HSE06@PBE gives SiSSe [I212121] (on the lattice of GeSSe) a calculated band gap of 3.49 eV.
rigid-ion Morse (force field) gives ZrTiO4 [Pmma] (-4.5% biaxial strain in the (001) plane) an energy relative to the unstrained cell of 66.84 meV/atom and a mean in-plane stress, positive in tension of -18.35 GPa.
PET-OMat-S (machine-learned potential) predicts that ErS [No. 216] has a volume of 27.8 Å³/atom. When ErS (Fm-3m) is measured, the volume is 20.15 Å³/atom (diffraction).
PET-OMat-S (machine-learned potential) gives SnGe6SeTe6 [Cm] (remark: without LO-TO splitting) a highest zone-center phonon frequency of 179 cm-1.